Computed values

HSE06 predicts that ordered Hf<sub>0.5</sub>Ti<sub>0.5</sub>GeO<sub>4</sub> (C2/m) (on the lattice of HfSnGe2O8) has a calculated bandgap of 2.94 eV.
PBEsol+SOC gives FeAu (R-3m) (spins alternating (11-20) planes) a calculated bandgap of 0.00 eV.
HSE03 predicts that CaCuP (Amm2) has a calculated bandgap of 0.00 eV. As measured, CaCuP (hexagonal, planar Cu-P sheets, P63/mmc) has a band gap of 0.9 eV (film, optical transmission and reflection).
rev-vdW-DF2 gives ordered Sc<sub>0.5</sub>Al<sub>1.5</sub>BN<sub>3</sub> (P3m1) (at 10 GPa) a calculated bandgap of 2.11 eV.
HSE06 predicts that La<sub>5</sub>Cd<sub>2</sub>Sn (I4/mcm) (-2.4% biaxial strain in the (001) plane) has a calculated bandgap of 0.00 eV.
HSE12s gives TiRh<sub>2</sub>Al<sub>5</sub> (Cm) (on the lattice of TiNi2Al5) a calculated bandgap of 0.00 eV.
HISS gives VCu8 (I4/mmm) (on the lattice of VRh8) a calculated bandgap of 0.00 eV.
r²SCAN+D3(BJ) gives hexaiodobenzene (C<sub>6</sub>I<sub>6</sub>) (-1.5% biaxial strain in the (001) plane) a calculated bandgap of 1.24 eV.